Computed values

When cubic potassium hexafluorotantalate (Fm-3m) (with the lattice vectors of RbTaF6) is calculated with PBEsol, the low-frequency dielectric constant is 4.3. We ran r2SCAN on tetragonal AlHfO6Ta (P4_2nm) and found that its low-frequency dielectric constant is 25.3. We ran r2SCAN+D3(BJ)-ATM on tetragonal CdN2Si (I-42d) and found that its low-frequency dielectric constant is 10.9. When AcBr2I (Cmcm) (+3% uniaxial strain along [010]) is calculated with PBEsol, the low-frequency dielectric constant is 10.1. We ran PBEsol on tetragonal magnesium selenate (I-4) and found that its low-frequency dielectric constant is 3.8. We ran PBEsol on rhombohedral Cl2HfTe (R3m) and found that its low-frequency dielectric constant is 25.1. When Sc3In3Ga2N8 (P2/m) is calculated with r2SCAN+D3(BJ), the low-frequency dielectric constant is 61.3. When monoclinic BaCaS4 (P2/c) is calculated with PBEsol, the low-frequency dielectric constant is 11.2. We ran r2SCAN on MgGeP2O8 (C2/m) (-2% uniaxial strain along [001]) and found that its low-frequency dielectric constant is 8.0. When monoclinic Ba2LaO6Ta (C2/m) is calculated with r2SCAN, the low-frequency dielectric constant is 38.3. Experiment gives Ba(La0.5Ta0.5)O3 (alloy) a static permittivity of 27.1 (ceramic, at 8.7 GHz). We ran PBEsol on rhombohedral Ca2SeTe (R-3m) and found that its low-frequency dielectric constant is 12.5. When rhombohedral BiCa2O6Sb (R-3) is calculated with PBEsol, the low-frequency dielectric constant is 22.7. When triclinic AlCdScSe3Te (P1) is calculated with r2SCAN, the low-frequency dielectric constant is 9.4. We ran r2SCAN on orthorhombic perovskite potassium niobate (biaxial ε_∥ = -1.2%, (001) plane) and found that its low-frequency dielectric constant is 47.5. In experiments on unstrained KNbO3 (perovskite, Amm2), the static permittivity is 700 (298 K). We ran r2SCAN+D3(BJ)-ATM on gahnite (zinc aluminate) (biaxial ε_∥ = -3%, (110) plane) and found that its low-frequency dielectric constant is 8.0. When unstrained ZnAl2O4 (Fd-3m) is measured, the static permittivity is 8.6 (microwave dielectric measurement). When orthorhombic CdS2Se2Zn3 (Amm2) (with the lattice vectors of MgZn3S2Se2) is calculated with r2SCAN, the low-frequency dielectric constant is 9.0. When B-type yttrium oxide is calculated with r2SCAN, the low-frequency dielectric constant is 20.6. Measurements on Y2O3 (cubic, Ia-3) find a static permittivity of 15. When tetragonal AuK2NaO (P4/mmm) is calculated with PBEsol (remark: doubtful), the low-frequency dielectric constant is 13.1. We ran r2SCAN on rhombohedral F6Rb3Sb (R3) and found that its low-frequency dielectric constant is 7.8. We ran r2SCAN+D3(BJ)-ATM on hexagonal Cl2ILi (P6_3/mmc) (remark: doubtful) and found that its low-frequency dielectric constant is 12.9. When tetragonal titanium orthosilicate (I4_1/a) (with the lattice vectors of ZrSiO4) is calculated with PBEsol, the low-frequency dielectric constant is 34.0. In the lab, Ti0.5Si0.5O2 (alloy) shows a static permittivity of 23 (sol-gel film calcined at 600 C, 0.5 kHz to 13 MHz, approximate). We ran r2SCAN on anatase TiO2 (I41/amd) (-0.75% uniaxial strain along [100]) and found that its low-frequency dielectric constant is 44.3. In the lab, unstrained TiO2 (anatase, I41/amd) shows a static permittivity of 31 (average over directions). We ran PBEsol on rhombohedral BiLaMg2O6 (R-3) and found that its low-frequency dielectric constant is 17.2. When K2SeSO8 (P1) is calculated with PBEsol, the low-frequency dielectric constant is 5.6.